DFT results

tetragonal Sn2C (I-4m2, tetragonal) was studied in r2SCAN, where its crystal density equals 6.307 g/cm³, its average distance from each atom to its closest neighbor equals 2.362 Å and its mean nearest-neighbour (NN) distance of tin for a coordination number of 2 equals 2.459 Å.
tetragonal K2MgPbTe4 (I-42m, tetragonal) was studied in HSE06, where its crystal density equals 4.810 g/cm³, its average distance from each atom to its closest neighbor equals 3.060 Å, its lattice constant a equals 8.760 Å, its c lattice constant equals 7.378 Å and its average distance from the Pb site to its 4 nearest neighbors equals 2.850 Å.
tetragonal MgB2C2 (I4/mcm, tetragonal) was studied in r2SCAN, where its crystal density equals 2.551 g/cm³, its average distance from each atom to its closest neighbor equals 1.718 Å, its lattice constant a equals 5.265 Å, its c lattice constant equals 6.570 Å and its average distance from the Mg site to its 16 nearest neighbors equals 2.596 Å.
Within r2SCAN, CrB-type ZrAl (Cmcm, orthorhombic) is found to have a crystal density of 4.998 g/cm³, an average distance from each atom to its closest neighbor of 2.762 Å, a lattice constant a of 3.374 Å, a b-axis length of 10.90 Å, a c lattice constant of 4.271 Å and an average distance from the Al site to its 9 nearest neighbors of 2.867 Å. As measured, it has a density of 5.02 g/cm³ (X-ray density, Guinier X-ray diffraction) and a = 3.359, b = 10.887, c = 4.274 Å (polycrystal, X-ray powder films, on the paper's own axes).
Within r2SCAN, triclinic Si3GeN4O2 (P1, triclinic) is found to have a crystal density of 3.480 g/cm³, an average distance from each atom to its closest neighbor of 1.688 Å, a lattice constant a of 5.183 Å, a b-axis length of 5.378 Å, a c lattice constant of 5.638 Å and a mean nearest-neighbour (NN) distance of germanium for a coordination number of 4 of 1.811 Å.
Within r2SCAN, monoclinic BaHfN2O8 (C2/m, monoclinic) is found to have a crystal density of 5.023 g/cm³, an average distance from each atom to its closest neighbor of 1.529 Å, a lattice constant a of 7.958 Å, a b-axis length of 4.995 Å, a c lattice constant of 7.881 Å and a β (conventional cell) of 95.29 degrees.
tetragonal MgS (P4/nmm, tetragonal) was studied in HSE06+D3, where its crystal density equals 2.296 g/cm³, its average distance from each atom to its closest neighbor equals 2.468 Å, its lattice constant a equals 4.446 Å, its c lattice constant equals 4.124 Å and its average distance from the S site to its 4 nearest neighbors equals 2.468 Å. In experiments on MgS (NaCl type, Fm-3m), the density is 2.66 g/cm³.
Within r2SCAN, MgSiAs2 (Pna21) is found to have a crystal density of 3.572 g/cm³, an average distance from each atom to its closest neighbor of 2.410 Å, a lattice constant a of 6.851 Å, a b-axis length of 8.306 Å, a c lattice constant of 6.608 Å and an average distance from the As site to its 2 nearest neighbors of 2.360 Å.
Within r2SCAN+D3(BJ), InSiS3 (P-31m) is found to have a crystal density of 3.648 g/cm³, an average distance from each atom to its closest neighbor of 2.241 Å, a lattice constant a of 6.205 Å, a c lattice constant of 6.529 Å and an average nearest-neighbor distance for sulfur atoms of 2.134 Å.
Within r2SCAN, Ca3SSe2 (Immm) is found to have a crystal density of 3.419 g/cm³, an average distance from each atom to its closest neighbor of 2.903 Å, a lattice constant a of 4.137 Å, a b-axis length of 5.862 Å, a c lattice constant of 12.43 Å and an average distance from the Ca site to its 6 nearest neighbors of 2.929 Å.
inverse perovskite Ti3InN (biaxially strained by +2% in the (001) plane) was studied in r2SCAN, where its crystal density equals 6.136 g/cm³, its average distance from each atom to its closest neighbor equals 2.252 Å, its min. N–1NN distance equals 2.027 Å, its distance from N to its farthest first-shell neighbor equals 2.132 Å and its ε⊥ (normal to the (001) plane) equals -3.048 %. When unstrained Ti3InN (cubic, Pm-3m) is measured, the density is 6.15 g/cm³ (X-ray density).
WCo2 (Immm) was studied in PBEsol, where its crystal density equals 14.10 g/cm³, its average distance from each atom to its closest neighbor equals 2.518 Å, its lattice constant a equals 2.607 Å, its b-axis length equals 3.536 Å, its c lattice constant equals 7.712 Å and its average distance from the Co site to its 12 nearest neighbors equals 2.557 Å.
Within r2SCAN, orthorhombic Hf2SnVO8 (Cmm2, orthorhombic) is found to have a crystal density of 7.710 g/cm³, an average distance from each atom to its closest neighbor of 1.995 Å, a lattice constant a of 6.682 Å, a b-axis length of 6.689 Å, a c lattice constant of 6.308 Å and an average distance from the V site to its 6 nearest neighbors of 1.957 Å.
rhombohedral SnGeSe3 (R-3, rhombohedral) was studied in rVV10, where its crystal density equals 5.300 g/cm³, its average distance from each atom to its closest neighbor equals 2.699 Å, its lattice constant a equals 6.866 Å, its c lattice constant equals 19.72 Å and its average distance from the Se site to its 3 nearest neighbors equals 2.773 Å.
Within PBEsol, Ce2AuZnSi2 (P-6m2) is found to have a crystal density of 8.022 g/cm³, an average distance from each atom to its closest neighbor of 2.669 Å, a lattice constant a of 4.206 Å, a c lattice constant of 8.091 Å and an average distance from the Ce site to its 12 nearest neighbors of 3.160 Å.
LaTiAs2 (R-3m) was studied in r2SCAN, where its crystal density equals 6.175 g/cm³, its average distance from each atom to its closest neighbor equals 2.754 Å, its lattice constant a equals 3.980 Å, its c lattice constant equals 19.80 Å and its average distance from the Ti site to its 6 nearest neighbors equals 2.669 Å.
BaCa (Pmmn) was studied in PBEsol, where its crystal density equals 3.079 g/cm³, its average distance from each atom to its closest neighbor equals 4.042 Å, its lattice constant a equals 4.067 Å, its b-axis length equals 6.626 Å, its c lattice constant equals 7.102 Å and its average distance from the Ca site to its 12 nearest neighbors equals 4.070 Å.
tetragonal TiMo2Pt2Al3 (P4mm, tetragonal) was studied in r2SCAN, where its crystal density equals 9.773 g/cm³, its average distance from each atom to its closest neighbor equals 2.672 Å, its lattice constant a equals 3.238 Å, its c lattice constant equals 11.52 Å and its average distance from the Mo site to its 14 nearest neighbors equals 2.866 Å.
Sn2SiC3 (Imm2) was studied in r2SCAN, where its crystal density equals 5.991 g/cm³, its average distance from each atom to its closest neighbor equals 1.985 Å, its lattice constant a equals 3.389 Å, its b-axis length equals 10.21 Å, its c lattice constant equals 4.831 Å and its mean nearest-neighbour (NN) distance of silicon for a coordination number of 4 equals 1.924 Å.
Ba2TlVO6 (I4/m) was studied in PBEsol, where its crystal density equals 7.556 g/cm³, its average distance from each atom to its closest neighbor equals 2.093 Å, its lattice constant a equals 5.780 Å, its c lattice constant equals 8.235 Å and its average distance from the V site to its 6 nearest neighbors equals 1.879 Å.
Within r2SCAN, cubic CuBC4N4 (P-43m, cubic) (-4.5% [001] uniaxial strain) is found to have a crystal density of 1.907 g/cm³, an average distance from each atom to its closest neighbor of 1.273 Å, a min. B–1NN distance of 1.582 Å, a distance from B to its farthest first-shell neighbor of 1.582 Å and a mean ε_trans of 2.054 %. As measured, unstrained CuBC4N4 (P-43m) has a density of 1.849 g/cm³ (from X-ray cell).
Within PBEsol, monoclinic VCr2W3Pt6 (C2/m, monoclinic) is found to have a crystal density of 18.05 g/cm³, an average distance from each atom to its closest neighbor of 2.667 Å, a lattice constant a of 7.597 Å, a b-axis length of 7.966 Å, a c lattice constant of 6.004 Å and a β (conventional cell) of 108.1 degrees.
Within r2SCAN, Sr2Ag6AlGa3 (P-6m2) is found to have a crystal density of 7.064 g/cm³, an average distance from each atom to its closest neighbor of 2.817 Å, a lattice constant a of 5.786 Å, a c lattice constant of 8.582 Å, a mean nearest-neighbour (NN) distance of gallium for a coordination number of 6 of 2.723 Å and a mean nearest-neighbour (NN) distance of aluminum for a coordination number of 6 of 2.708 Å.
RuRh3 (Pm-3m) was studied in r2SCAN, where its crystal density equals 12.41 g/cm³, its average distance from each atom to its closest neighbor equals 2.686 Å, its lattice constant a equals 3.799 Å, its mean nearest-neighbour (NN) distance of rhodium for a coordination number of 12 equals 2.686 Å and its mean nearest-neighbour (NN) distance of ruthenium for a coordination number of 12 equals 2.686 Å.
Within r2SCAN, orthorhombic Cs2Rb2Mg3CdP4 (Fmm2, orthorhombic) is found to have a crystal density of 3.649 g/cm³, an average distance from each atom to its closest neighbor of 2.940 Å, a lattice constant a of 9.006 Å, a b-axis length of 9.011 Å, a c lattice constant of 16.73 Å and a mean nearest-neighbour (NN) distance of magnesium for a coordination number of 4 of 2.651 Å.
Within r2SCAN+rVV10, rhombohedral GeS (R-3m, rhombohedral) is found to have a crystal density of 4.096 g/cm³, an average distance from each atom to its closest neighbor of 2.418 Å, a lattice constant a of 3.607 Å, a c lattice constant of 22.59 Å and an average distance from the S site to its 3 nearest neighbors of 2.418 Å. Measurements on GeS (amorphous) find a density of 3.31 g/cm³.
Ba2AgAu4As3 (P-4m2) was studied in r2SCAN, where its crystal density equals 9.921 g/cm³, its average distance from each atom to its closest neighbor equals 2.817 Å, its lattice constant a equals 4.668 Å, its c lattice constant equals 10.72 Å and its average distance from the As site to its first coordination shell equals 2.698 Å.
Al2SiS (I-42d) was studied in r2SCAN, where its crystal density equals 2.196 g/cm³, its average distance from each atom to its closest neighbor equals 2.406 Å, its lattice constant a equals 5.539 Å, its c lattice constant equals 11.25 Å and its average distance from the S site to its 4 nearest neighbors equals 2.420 Å.
Within r2SCAN, orthorhombic InAsO4 (Cmcm, orthorhombic) is found to have a crystal density of 5.335 g/cm³, an average distance from each atom to its closest neighbor of 1.761 Å, a lattice constant a of 5.603 Å, a b-axis length of 8.198 Å, a c lattice constant of 6.877 Å and an average distance from the As site to its 4 nearest neighbors of 1.700 Å.
tetragonal NbTa4 (I4/mmm, tetragonal) was studied in r2SCAN, where its crystal density equals 15.04 g/cm³, its average distance from each atom to its closest neighbor equals 2.859 Å, its lattice constant a equals 3.305 Å, its c lattice constant equals 16.51 Å and its average distance from the Ta site to its 8 nearest neighbors equals 2.862 Å.
orthorhombic TiMoGe4 (Cmmm, orthorhombic) was studied in r2SCAN, where its crystal density equals 7.794 g/cm³, its average distance from each atom to its closest neighbor equals 2.707 Å, its lattice constant a equals 4.726 Å, its b-axis length equals 8.324 Å, its c lattice constant equals 4.704 Å and its average distance from the Ti site to its 10 nearest neighbors equals 2.734 Å.
Within r2SCAN, tetragonal CuGa3Sb2Se2 (P-4m2, tetragonal) is found to have a crystal density of 5.527 g/cm³, an average distance from each atom to its closest neighbor of 2.523 Å, a lattice constant a of 4.187 Å, a c lattice constant of 11.55 Å and an average distance from the Sb site to its 4 nearest neighbors of 2.615 Å.